ordered Na0.25Rb0.75H (Pmmm, No. 47) by PBE => volume 24.4 Å^3/atom
CoIn2TiO6 (P-6m2, No. 187) by PET-OMat-S (machine-learned potential) => volume 12.4 Å^3/atom
Mn2RhCoGe2 (P-6m2, No. 187) by AM05 => volume 12.7 Å^3/atom
Hf3VN4 (Pm-3m, No. 221) by r2SCAN (remark: doubtful) => volume 10.9 Å^3/atom
boron arsenide (P-6m2, No. 187) by rev-vdW-DF2 => volume 18.3 Å^3/atom; vs experimental value: BAs (F-43m): volume 13.63 Å³/atom (diffraction)
hcp germanium by LDA => volume 18.2 Å^3/atom; vs experimental value: Ge (Fd-3m): volume 22.64 Å³/atom (298 K, diffraction)
TlSr2AsCl2 (P-6m2) by PBE => volume 33.6 Å^3/atom
Hf2SnGeO8 (Cmmm, No. 65), -0.5% biaxial strain in the (001) plane by PBEsol => volume 11.5 Å^3/atom
BaCaRe2H18 (P-3m1, No. 164), +1.2% uniaxial strain along [0001] by PET-OMat-S (machine-learned potential) => volume 9.5 Å^3/atom
GaAl2BP4 (Pm, No. 6), -2% biaxial strain in the (001) plane by GFN1-xTB (tight binding) => volume 18.8 Å^3/atom
GdPtCu5 (Pnma) by PBE+U => volume 15.4 Å^3/atom
SrCaTi2O6 (Imm2, No. 44) by LDA => volume 11.1 Å^3/atom
NbTi3Si2Ge2 (Pmm2, No. 25) by PBEsol => volume 15.4 Å^3/atom
CdPbSi2O7 (C2) by PBE => volume 13.1 Å^3/atom
ZrTa2NbN4 (Cmmm, No. 65), at 3 GPa by PW91 => volume 11.0 Å^3/atom
cubic gallium nitride by WC => volume 11.5 Å^3/atom; vs experimental value: GaN (P63mc): volume 11.52 Å³/atom (diffraction)
BaCuCoAs2 (F222) by SevenNet-l3i5 (machine-learned potential) => volume 20.6 Å^3/atom
WSi2 (P6/mmm) by PBE => volume 14.1 Å^3/atom; vs experimental value: WSi2 (I4/mmm): volume 13.48 Å³/atom (diffraction)
Ga2AlPAs2 (I-4m2) by PBEsol => volume 21.9 Å^3/atom
Co3Cu3Sn2 (R-3m, No. 166) by PBE => volume 13.8 Å^3/atom
SnCSi (Pm, No. 6) by PBE => volume 18.1 Å^3/atom
MgCd2 (Fd-3m, No. 227) by r2SCAN => volume 22.0 Å^3/atom
Li2NbBiO6 (R3), R3 order with 70% unlike pairs by PET-OMAD-S (machine-learned potential) => volume 11.7 Å^3/atom
ScVZn2 (P4/mmm) by SevenNet-l3i5 (machine-learned potential) => volume 16.1 Å^3/atom
Ga2NAs (P-4m2, No. 115) by PBE => volume 17.2 Å^3/atom
simple cubic silicon by PBE+D3(BJ) => volume 15.5 Å^3/atom; vs experimental value: Si (Fd-3m): volume 20.02 Å³/atom (300 K, diffraction)
CrFe2BAs (Cmcm, No. 63) by PBE => volume 11.5 Å^3/atom
Mo2N (I41/amd) by PET-OMat-S (machine-learned potential) => volume 12.1 Å^3/atom; vs experimental value: volume 11.76 Å³/atom (diffraction)
BiSbTe2 (P3m1, No. 156) by PBEsol+D3(BJ) => volume 31.1 Å^3/atom
SnGeSi2O8 (Cmmm, No. 65), at 20 GPa by MACE-MPA-0 (machine-learned potential) => volume 8.9 Å^3/atom
Ti3Pd (Pm-3m, No. 221) by MACE-MPA-0 (machine-learned potential) => volume 16.3 Å^3/atom
Ca3HgO4 (P4/mmm) by r2SCAN+rVV10 => volume 13.8 Å^3/atom